Calculated properties

At the PBEsol level, monoclinic MnFe2 [C2/m] shows a lattice parameter a of 7.715 Å, a lattice parameter b of 3.441 Å, a unit-cell edge length c of 2.450 Å, a D_calc of 8.910 g/cm^3, a mean nearest-neighbor separation of 2.415 Å and a lattice parameter β (conventional cell) of 107.3 °.
According to PBE, CuPt-ordered In0.5Ga0.5P [R3m] ((0001) plane strained biaxially by -0.75%) has a lattice parameter a of 4.023 Å, a unit-cell edge length c of 20.00 Å, a D_calc of 4.381 g/cm^3, a mean nearest-neighbor separation of 2.427 Å, a d_min(In–first shell) of 2.516 Å and a maximum first-shell In–neighbour separation r_max of 2.574 Å.
At the PBEsol level, tetragonal Cs2AuSbCl6 [P4/mmm] (under an applied pressure of 1 GPa) shows a lattice parameter a of 5.192 Å, a unit-cell edge length c of 10.80 Å, a D_calc of 4.547 g/cm^3, a mean nearest-neighbor separation of 2.780 Å, a d_min(Cl–first shell) of 2.596 Å and a maximum first-shell Cl–neighbour separation r_max of 2.793 Å.
At the PBEsol level, orthorhombic FeRhPtAl [Pmmm] (under an applied pressure of 1.5 GPa) shows a lattice parameter a of 3.377 Å, a lattice parameter b of 3.986 Å, a unit-cell edge length c of 3.987 Å, a D_calc of 11.79 g/cm^3, a mean nearest-neighbor separation of 2.612 Å and a d_min(Rh–first shell) of 2.612 Å.
According to r2SCAN, Pd2CuSn [P3m1] (at 8 GPa) has a lattice parameter a of 3.015 Å, a unit-cell edge length c of 23.84 Å, a D_calc of 10.48 g/cm^3, a mean nearest-neighbor separation of 2.590 Å and a mean radius of the first coordination shell around the palladium site of 2.814 Å. In the lab, Pd2CuSn (cabriite) at ambient pressure shows a density of 10.7 g/cm³.
At the PBEsol level, tetragonal SrCo2ZrO6 [P4/mmm] shows a lattice parameter a of 3.646 Å, a unit-cell edge length c of 7.533 Å, a D_calc of 6.511 g/cm^3, a mean nearest-neighbor separation of 1.986 Å, a d_min(O–first shell) of 1.855 Å and a maximum first-shell O–neighbour separation r_max of 1.887 Å.
According to PBE, α-BaSnP2O8 (ε_[010] = -1.5%, uniaxial) has a lattice parameter a of 8.422 Å, a lattice parameter b of 5.225 Å, a unit-cell edge length c of 8.039 Å, a D_calc of 4.197 g/cm^3, a mean nearest-neighbor separation of 1.691 Å and a d_min(Sn–first shell) of 2.032 Å. Measurements on BaSnP2O8 (C2/m) find a = 8.214, b = 5.246, c = 7.894 Å (single crystal, single-crystal X-ray diffraction, on the paper's own axes). Measurements on unstrained BaSnP2O8 (C2/m) find a density of 4.369 g/cm³ (single crystal, 298 K, X-ray density, single-crystal X-ray diffraction).
According to rev-vdW-DF2, tetragonal SnMgS2 [P4mm] (under an applied pressure of 4 GPa) has a lattice parameter a of 4.818 Å, a unit-cell edge length c of 3.705 Å, a D_calc of 3.999 g/cm^3, a mean nearest-neighbor separation of 2.532 Å, a d_min(Mg–first shell) of 2.454 Å and a maximum first-shell Mg–neighbour separation r_max of 2.454 Å.